Simulation summary

r²SCAN predicts that tetragonal TaNb2Si2 (P4/mbm, tetragonal) ((110) plane strained biaxially by +1.6%) has a lattice parameter a of 6.727 angstrom, a lattice constant c of 3.559 angstrom, a mass per unit volume of 8.725 g cm⁻³, a ⟨dNN⟩ of 2.542 angstrom, a distance from silicon to the closest atom in its first coordination shell of 2.407 angstrom and a first-shell Si bond distance (max.) of 2.716 angstrom. r²SCAN gives Mg2PdAl (P4/mmm) a lattice parameter a of 4.056 angstrom, a lattice constant c of 4.087 angstrom, a mass per unit volume of 4.495 g cm⁻³, a ⟨dNN⟩ of 2.868 angstrom, a distance from palladium to the closest atom in its first coordination shell of 2.868 angstrom and a first-shell Pd bond distance (max.) of 2.879 angstrom. r²SCAN gives hexagonal Sc3GeN2 (P63/mmc, hexagonal) (at a pressure of 6 GPa) a lattice parameter a of 3.187 angstrom, a lattice constant c of 18.50 angstrom, a mass per unit volume of 4.808 g cm⁻³, a ⟨dNN⟩ of 2.298 angstrom, a distance from germanium to the closest atom in its first coordination shell of 2.824 angstrom and a first-shell Ge bond distance (max.) of 3.187 angstrom. r²SCAN predicts that Ti4SnC2Se (P-6m2) has a lattice parameter a of 3.218 angstrom, a lattice constant c of 12.68 angstrom, a mass per unit volume of 6.030 g cm⁻³, a ⟨dNN⟩ of 2.314 angstrom, a distance from tin to the closest atom in its first coordination shell of 2.967 angstrom and a first-shell Sn bond distance (max.) of 3.218 angstrom. HSE06 gives rhombohedral ordered Mg0.25Hg0.75S (R3m, rhombohedral) (+2% [1-100] uniaxial strain) a lattice parameter a of 4.203 angstrom, a lattice constant c of 40.32 angstrom, a mass per unit volume of 6.184 g cm⁻³, a ⟨dNN⟩ of 2.525 angstrom, a distance from sulfur to the closest atom in its first coordination shell of 2.452 angstrom and a first-shell S bond distance (max.) of 2.571 angstrom. r²SCAN predicts that tetragonal Pt5NiPdSi2 (I-4m2, tetragonal) has a lattice parameter a of 3.888 angstrom, a lattice constant c of 18.87 angstrom, a mass per unit volume of 13.93 g cm⁻³, a ⟨dNN⟩ of 2.430 angstrom, a distance from silicon to the closest atom in its first coordination shell of 2.384 angstrom and a first-shell Si bond distance (max.) of 2.413 angstrom. r²SCAN predicts that tetragonal Ta2NbMo5 (I4/mmm, tetragonal) has a lattice parameter a of 4.526 angstrom, a lattice constant c of 12.80 angstrom, a mass per unit volume of 11.84 g cm⁻³ and a ⟨dNN⟩ of 2.765 angstrom. PBEsol predicts that orthorhombic MnFePtNi (Pmmm, orthorhombic) has a lattice parameter a of 3.639 angstrom, a b lattice parameter of 3.661 angstrom, a lattice constant c of 3.679 angstrom, a mass per unit volume of 12.35 g cm⁻³ and a ⟨dNN⟩ of 2.581 angstrom. r2SCAN+D3(BJ) predicts that orthorhombic ZrMo3S8 (Imm2, orthorhombic) ((010) plane strained biaxially by -1%) has a lattice parameter a of 3.220 angstrom, a b lattice parameter of 24.52 angstrom, a lattice constant c of 5.621 angstrom, a mass per unit volume of 4.755 g cm⁻³, a ⟨dNN⟩ of 2.418 angstrom and a distance from sulfur to the closest atom in its first coordination shell of 2.402 angstrom. PBEsol gives Gd2B3C2 (Cmmm) (+1.5% uniaxial strain along [001]) a lattice parameter a of 3.363 angstrom, a b lattice parameter of 13.64 angstrom, a lattice constant c of 3.720 angstrom, a mass per unit volume of 7.220 g cm⁻³, a ⟨dNN⟩ of 1.780 angstrom and a distance from carbon to the closest atom in its first coordination shell of 1.440 angstrom. PBEsol gives rhombohedral Mn3GaVSe8 (R3m, rhombohedral) ((0001) plane strained biaxially by -1%) (remark: doubtful) a lattice parameter a of 7.065 angstrom, a lattice constant c of 16.94 angstrom, a mass per unit volume of 6.240 g cm⁻³, a ⟨dNN⟩ of 2.376 angstrom, a distance from manganese to the closest atom in its first coordination shell of 2.369 angstrom and a first-shell Mn bond distance (max.) of 2.857 angstrom. HSE06 gives tetragonal MgAl2Se4 (I-4, tetragonal) a lattice parameter a of 8.165 angstrom, a b lattice parameter of 10.73 angstrom, a lattice constant c of 5.773 angstrom, a mass per unit volume of 3.659 g cm⁻³ and a ⟨dNN⟩ of 2.422 angstrom. r²SCAN predicts that tetragonal La2Ni4CoSi3 (P-4m2, tetragonal) has a lattice parameter a of 4.080 angstrom, a lattice constant c of 9.629 angstrom, a mass per unit volume of 6.793 g cm⁻³, a ⟨dNN⟩ of 2.512 angstrom, a distance from cobalt to the closest atom in its first coordination shell of 2.370 angstrom and a first-shell Co bond distance (max.) of 2.370 angstrom. r²SCAN gives orthorhombic CdHgSeTe (Pmm2, orthorhombic) ((010) plane strained biaxially by +2%) a lattice parameter a of 4.605 angstrom, a b lattice parameter of 4.437 angstrom, a lattice constant c of 6.457 angstrom, a mass per unit volume of 6.540 g cm⁻³, a ⟨dNN⟩ of 2.740 angstrom and a distance from mercury to the closest atom in its first coordination shell of 2.746 angstrom. r²SCAN predicts that trigonal SrCaAu2Ga2 (P-3m1, trigonal) (-1% [0001] uniaxial strain) has a lattice parameter a of 4.573 angstrom, a lattice constant c of 7.654 angstrom, a mass per unit volume of 7.919 g cm⁻³, a ⟨dNN⟩ of 2.849 angstrom, a distance from calcium to the closest atom in its first coordination shell of 3.126 angstrom and a first-shell Ca bond distance (max.) of 3.128 angstrom. PBEsol gives monoclinic Ga4S4SeTe (C2/m, monoclinic) (at a pressure of 3 GPa) a lattice parameter a of 9.997 angstrom, a b lattice parameter of 4.215 angstrom, a lattice constant c of 10.01 angstrom, a mass per unit volume of 5.564 g cm⁻³, a ⟨dNN⟩ of 2.531 angstrom and a distance from selenium to the closest atom in its first coordination shell of 2.741 angstrom. r²SCAN predicts that Mo2Si (P-31m) has a lattice parameter a of 5.864 angstrom, a lattice constant c of 5.325 angstrom, a mass per unit volume of 6.912 g cm⁻³, a ⟨dNN⟩ of 2.409 angstrom, a distance from silicon to the closest atom in its first coordination shell of 2.468 angstrom and a first-shell Si bond distance (max.) of 2.481 angstrom. HSE06 predicts that Sn2SeSO10 (C2) (at 4.5 GPa) has a lattice parameter a of 6.838 angstrom, a b lattice parameter of 8.324 angstrom, a lattice constant c of 7.024 angstrom, a mass per unit volume of 4.634 g cm⁻³, a ⟨dNN⟩ of 1.649 angstrom and a distance from oxygen to the closest atom in its first coordination shell of 1.460 angstrom. r²SCAN gives monoclinic H2V2O5 (C2/m, monoclinic) ((001) plane strained biaxially by -2.4%) a lattice parameter a of 11.69 angstrom, a b lattice parameter of 2.808 angstrom, a lattice constant c of 4.903 angstrom, a mass per unit volume of 3.807 g cm⁻³, a ⟨dNN⟩ of 1.375 angstrom and a distance from oxygen to the closest atom in its first coordination shell of 1.016 angstrom. Experimentally, H2V2O5 (C2/m) has a = 12.208, b = 2.997, c = 4.84 Å (nanostructure, powder X-ray diffraction, on the paper's own axes). PBEsol predicts that PtNi4Zn (Cmmm) (no spin) has a lattice parameter a of 3.611 angstrom, a b lattice parameter of 10.64 angstrom, a lattice constant c of 3.615 angstrom, a mass per unit volume of 11.85 g cm⁻³ and a ⟨dNN⟩ of 2.467 angstrom. r2SCAN+D3(BJ) gives triclinic C20H10N4O2 (P-1, triclinic) (at a pressure of 4 GPa) a lattice parameter a of 3.428 angstrom, a b lattice parameter of 6.306 angstrom, a lattice constant c of 14.29 angstrom, a mass per unit volume of 1.841 g cm⁻³, a ⟨dNN⟩ of 1.168 angstrom and a distance from hydrogen to the closest atom in its first coordination shell of 1.033 angstrom. r2SCAN+D3(BJ) gives HfTiVTe6 (P3m1) (-0.8% biaxial strain in the (0001) plane) a lattice parameter a of 3.796 angstrom, a lattice constant c of 19.73 angstrom, a mass per unit volume of 7.034 g cm⁻³, a ⟨dNN⟩ of 2.780 angstrom, a distance from tellurium to the closest atom in its first coordination shell of 2.726 angstrom and a first-shell Te bond distance (max.) of 2.849 angstrom. r2SCAN+rVV10 gives Sn2SeTe (Cm) (+0.5% uniaxial strain along [100]) a lattice parameter a of 12.03 angstrom, a b lattice parameter of 4.322 angstrom, a lattice constant c of 4.634 angstrom, a mass per unit volume of 6.122 g cm⁻³, a ⟨dNN⟩ of 2.803 angstrom and a distance from tellurium to the closest atom in its first coordination shell of 2.975 angstrom. r²SCAN predicts that Sc2W2BC2 (P1) (+1.6% biaxial strain in the (001) plane) has a lattice parameter a of 5.849 angstrom, a b lattice parameter of 6.482 angstrom, a lattice constant c of 6.383 angstrom, a mass per unit volume of 8.523 g cm⁻³, a ⟨dNN⟩ of 2.156 angstrom and a distance from carbon to the closest atom in its first coordination shell of 2.053 angstrom. r²SCAN predicts that TiNbAl6 (Cmme) (at 6 GPa) has a lattice parameter a of 5.333 angstrom, a b lattice parameter of 8.444 angstrom, a lattice constant c of 10.66 angstrom, a mass per unit volume of 4.186 g cm⁻³, a ⟨dNN⟩ of 2.655 angstrom and a distance from aluminum to the closest atom in its first coordination shell of 2.641 angstrom. r²SCAN predicts that HfV2Ta6C6 (Immm) has a lattice parameter a of 4.433 angstrom, a b lattice parameter of 9.162 angstrom, a lattice constant c of 9.303 angstrom, a mass per unit volume of 12.64 g cm⁻³ and a ⟨dNN⟩ of 2.108 angstrom. PBEsol predicts that orthorhombic BaMg5Ga2 (Immm, orthorhombic) has a lattice parameter a of 4.476 angstrom, a b lattice parameter of 8.147 angstrom, a lattice constant c of 10.74 angstrom, a mass per unit volume of 3.376 g cm⁻³ and a ⟨dNN⟩ of 2.832 angstrom. HSE06 predicts that monoclinic Ag2CdSnTeS2Se (Cm, monoclinic) (-1.2% [010] uniaxial strain) has a lattice parameter a of 8.636 angstrom, a b lattice parameter of 8.207 angstrom, a lattice constant c of 7.559 angstrom, a mass per unit volume of 5.393 g cm⁻³, a ⟨dNN⟩ of 2.535 angstrom and a distance from sulfur to the closest atom in its first coordination shell of 2.436 angstrom. r²SCAN gives orthorhombic NbSi3C4 (Amm2, orthorhombic) (at a pressure of 6 GPa) a lattice parameter a of 3.111 angstrom, a b lattice parameter of 6.356 angstrom, a lattice constant c of 8.960 angstrom, a mass per unit volume of 4.222 g cm⁻³, a ⟨dNN⟩ of 1.902 angstrom and an average distance from the Nb site to its 4 nearest neighbors of 2.039 angstrom. PBEsol gives orthorhombic CoAu3In3Sn (Pmm2, orthorhombic) (ferromagnetic) a lattice parameter a of 3.507 angstrom, a b lattice parameter of 4.279 angstrom, a lattice constant c of 10.33 angstrom, a mass per unit volume of 11.92 g cm⁻³ and a ⟨dNN⟩ of 2.733 angstrom. r²SCAN gives cubic TiBiO3 (Pm-3m, cubic) a lattice parameter a of 3.943 angstrom, a mass per unit volume of 8.259 g cm⁻³ and a ⟨dNN⟩ of 2.135 angstrom. HSE06 predicts that orthorhombic Ba2Sc2O5 (Pbam, orthorhombic) (at a pressure of 8 GPa) has a lattice parameter a of 5.823 angstrom, a b lattice parameter of 11.51 angstrom, a lattice constant c of 3.927 angstrom, a mass per unit volume of 5.607 g cm⁻³, a ⟨dNN⟩ of 2.137 angstrom and a first-shell Ba bond distance (max.) of 2.897 angstrom.